{"compound": "In2SeS2", "space_group": "I4_1/amd, tetragonal", "method": "r²SCAN", "volume [Å³/atom]": 24.7}
{"compound": "chalcopyrite CuGaTe2", "space_group": "I-42d, tetragonal", "method": "r²SCAN", "volume [Å³/atom]": 27.3}
{"compound": "PdN6O14", "space_group": "P21/c", "method": "r2SCAN+rVV10", "volume [Å³/atom]": 12.4}
{"compound": "Sr2CdP2", "space_group": "Cmc21", "method": "r2SCAN+rVV10", "volume [Å³/atom]": 26.7}
{"compound": "Ba5SiO4Br6", "space_group": "C2/c, monoclinic", "method": "r2SCAN+rVV10", "volume [Å³/atom]": 26.7}
{"compound": "LaSi2P6", "space_group": "Cmc2_1, orthorhombic", "method": "r²SCAN", "volume [Å³/atom]": 21.0}
{"compound": "GaAl3O6", "space_group": "R-3, rhombohedral", "method": "r2SCAN+rVV10", "volume [Å³/atom]": 8.7}
{"compound": "SnGe2O6", "space_group": "P42/mnm", "method": "r²SCAN", "volume [Å³/atom]": 10.2}
{"compound": "Sc4PtTe", "space_group": "Pnma", "method": "r²SCAN", "volume [Å³/atom]": 21.9}
{"compound": "BaCu2S2", "space_group": "I4/mmm", "method": "r²SCAN", "volume [Å³/atom]": 19.1, "experiment": "BaCu2S2 (Pnma): volume = 19.67 Å³/atom (diffraction)"}
{"compound": "Ta2BS", "space_group": "P6_3/mmc, hexagonal", "method": "r2SCAN+rVV10", "volume [Å³/atom]": 13.9}
{"compound": "ZrS3", "space_group": "P2_1/m, monoclinic", "method": "HSE06+D3", "volume [Å³/atom]": 19.8}